BaTiSi3O9 (P-6c2): calculated and measured properties

Lattice constant a
- calculated, revPBE: 6.765 Å
- calculated, optB86b-vdW: 6.66 Å
- calculated, PBEsol: 6.629 Å
- calculated, revPBE+D3: 6.671 Å
- calculated, PBE: 6.719 Å
- calculated, PBE0: 6.649 Å
- calculated, B3LYP: 6.702 Å
- calculated, rev-vdW-DF2: 6.665 Å
- calculated, BLYP: 6.768 Å
- calculated, AM05: 6.654 Å
- calculated, r²SCAN: 6.654 Å
- calculated, HSE06: 6.651 Å
- calculated, LDA: 6.557 Å
- calculated, r2SCAN+rVV10: 6.631 Å
- lab: 6.61 Å
- lab: 6.643 Å (benitoite)
- lab: 6.64 Å (benitoite, low-pressure hexagonal, single crystal, 294 K, single-crystal X-ray diffraction)

Density
- calculated, r²SCAN: 3.66 g/cm³
- calculated, PBE: 3.544 g/cm³
- calculated, r2SCAN+rVV10: 3.69 g/cm³
- lab: 3.65 g/cm³ (benitoite, 298 K)

Lattice constant c
- calculated, MS2: 9.795 Å
- calculated, PBE0: 9.784 Å
- calculated, PBE: 9.89 Å
- calculated, PBEsol: 9.819 Å
- calculated, B3LYP: 9.836 Å
- calculated, r²SCAN: 9.797 Å
- calculated, LDA: 9.746 Å
- calculated, vdW-DF2: 9.949 Å
- calculated, HSE06: 9.786 Å
- calculated, revPBE: 9.936 Å
- calculated, SCAN: 9.778 Å
- calculated, vdW-DF-cx: 9.828 Å
- calculated, r2SCAN+D4: 9.779 Å
- calculated, BLYP: 9.938 Å
- lab: 9.754 Å (benitoite, low-pressure hexagonal, single crystal, 294 K, single-crystal X-ray diffraction)
- lab: 9.71 Å (benitoite)
- lab: 9.73 Å

Bulk modulus
- calculated, PBE: 108 GPa
- calculated, r²SCAN: 120 GPa
- calculated, B3LYP: 115 GPa
- calculated, r2SCAN+rVV10: 124 GPa
- calculated, PBE0: 120 GPa
- calculated, revPBE+D3: 111 GPa
- calculated, PET-MAD, Reuss's bound at 300 K, on a structure that the potential relaxed and DFT didn't: 110 GPa
- calculated, PBEsol: 116 GPa
- calculated, HSE06: 119 GPa
- calculated, LDA: 125 GPa
- calculated, vdW-DF3-opt2: 116 GPa
- calculated, PET-OMat, Reuss's bound at 300 K, on a structure that the potential relaxed and DFT didn't: 103 GPa
- calculated, RPA, on the r2SCAN structure: 122 GPa
- calculated, r2SCAN+D3: 123 GPa
- lab: 117.9 GPa (benitoite, low-pressure hexagonal, single crystal, single-crystal X-ray diffraction compression)

Volume
- calculated, LAK: 13.52 Å³/atom
- calculated, HSE06: 13.39 Å³/atom
- calculated, PBEsol: 13.35 Å³/atom
- calculated, LDA: 12.96 Å³/atom
- calculated, PBE: 13.76 Å³/atom
- calculated, r²SCAN: 13.41 Å³/atom
- calculated, rVV10: 13.72 Å³/atom
- calculated, optB86b-vdW: 13.5 Å³/atom
- calculated, revTPSS: 13.57 Å³/atom
- calculated, r2SCAN+rVV10: 13.3 Å³/atom
- calculated, PBE0: 13.38 Å³/atom
- calculated, PBEsol, at 300 K with vibrations, on the crystal relaxed again in that: 13.46 Å³/atom
- calculated, BEEF-vdW: 13.84 Å³/atom
- calculated, r2SCAN0: 13.2 Å³/atom
- lab: 13.31 Å³/atom (diffraction)